Calculated properties

[rVV10] Pb2V2Te5 [P-3m1]: calculated density = 7.005 g/cm3, avg. NN distance rNN = 2.962 Å, lattice constant a = 4.267 Å, lattice parameter c = 17.35 Å, average of the 6 shortest interatomic distances from the Pb site = 3.250 Å
[DFT (PBEsol)] N6Sc5Y [P2/m]: calculated density = 4.715 g/cm3, avg. NN distance rNN = 2.237 Å, lattice constant a = 5.559 Å, unit cell dimension b = 3.208 Å, lattice parameter c = 7.855 Å, angle β between the conventional lattice vectors a and c = 90.02 deg
[DFT (r2SCAN)] CuSe [Fm-3m]: calculated density = 7.117 g/cm3, avg. NN distance rNN = 2.552 Å, lattice constant a = 5.105 Å, minimum distance from Cu to any other atom = 2.552 Å; vs experiment: CuSe (klockmannite, P63/mmc): density 6.122 g/cm³ (298 K, X-ray density)
[DFT (PBEsol)] K2O2Zn [Immm]: calculated density = 3.347 g/cm3, avg. NN distance rNN = 2.261 Å, lattice constant a = 3.098 Å, unit cell dimension b = 5.254 Å, lattice parameter c = 10.70 Å, average of the 4 shortest interatomic distances from the Zn site = 2.052 Å; vs experiment: K2O2Zn (Ibam): density 3.45 g/cm³ (single crystal, X-ray density)
[DFT (PBE)] B4In3LaO12 [R32]: calculated density = 5.019 g/cm3, avg. NN distance rNN = 1.552 Å, lattice constant a = 10.01 Å, lattice parameter c = 8.221 Å, average of the 6 shortest interatomic distances from the In site = 2.181 Å
[DFT (PBEsol)] CaO6PbTi2 [P4/mmm]: calculated density = 6.234 g/cm3, avg. NN distance rNN = 2.088 Å, lattice constant a = 3.880 Å, lattice parameter c = 7.770 Å, average of the 12 shortest interatomic distances from the Pb site = 2.785 Å
[DFT (PBE)] AsGaLaZn2 [P4/nmm]: calculated density = 6.700 g/cm3, avg. NN distance rNN = 2.684 Å, lattice constant a = 4.555 Å, lattice parameter c = 9.897 Å, average of the 5 shortest interatomic distances from the Ga site = 2.576 Å
[DFT (PBEsol)] ClCr2F2N [Pmmm]: calculated density = 4.371 g/cm3, avg. NN distance rNN = 2.012 Å, lattice constant a = 2.934 Å, unit cell dimension b = 3.808 Å, lattice parameter c = 6.509 Å, average of the 4 shortest interatomic distances from the Cr site = 1.913 Å
[DFT (PBE)] alpha-quartz GeO2 [P3121]: calculated density = 4.031 g/cm3, lattice constant a = 5.089 Å, lattice parameter c = 5.766 Å, minimum distance from Ge to any other atom = 1.766 Å; vs experiment: density 4.228 g/cm³ (α-quartz type, 298 K), a = 4.99, c = 5.65 Å (α, quartz type (C8))
[DFT (PBE)] AlInN4Sc2 [Cmmm]: calculated density = 5.341 g/cm3, avg. NN distance rNN = 2.184 Å, lattice constant a = 6.329 Å, unit cell dimension b = 8.995 Å, lattice parameter c = 3.143 Å, average of the 6 shortest interatomic distances from the Al site = 2.134 Å
[DFT (PBEsol)] C5GeSi4 [R3m]: calculated density = 3.820 g/cm3, avg. NN distance rNN = 1.895 Å, lattice constant a = 3.108 Å, lattice parameter c = 38.19 Å, average of the 4 shortest interatomic distances from the Ge site = 1.942 Å
[DFT (PBEsol)] SrZrN2 [R-3m]: calculated density = 6.010 g/cm3, avg. NN distance rNN = 2.353 Å, lattice constant a = 3.351 Å, lattice parameter c = 17.63 Å, average of the 6 shortest interatomic distances from the Zr site = 2.266 Å; vs experiment: a = 3.373, c = 17.676 Å (powder X-ray diffraction)
[DFT (PBEsol)] CdCoF4 [Cmmm]: calculated density = 5.160 g/cm3, avg. NN distance rNN = 2.055 Å, lattice constant a = 6.919 Å, unit cell dimension b = 6.935 Å, lattice parameter c = 3.318 Å, average of the 6 shortest interatomic distances from the Cd site = 2.219 Å
[DFT (PBE)] CoPt3Si10Ti [R3m]: calculated density = 6.829 g/cm3, avg. NN distance rNN = 2.426 Å, lattice constant a = 3.885 Å, lattice parameter c = 54.29 Å, average of the 8 shortest interatomic distances from the Pt site = 2.502 Å
[DFT (PBE)] C4SiTa6Ti [P-6m2]: calculated density = 12.48 g/cm3, avg. NN distance rNN = 2.308 Å, lattice constant a = 3.128 Å, lattice parameter c = 19.00 Å, average of the 12 shortest interatomic distances from the Ti site = 3.058 Å
[DFT (PBE)] HgO4S [F-43m]: calculated density = 3.203 g/cm3, avg. NN distance rNN = 1.600 Å, lattice constant a = 8.505 Å, average of the 4 shortest interatomic distances from the Hg site = 2.203 Å; vs experiment: HgO4S (Pmn21): density 6.5 g/cm³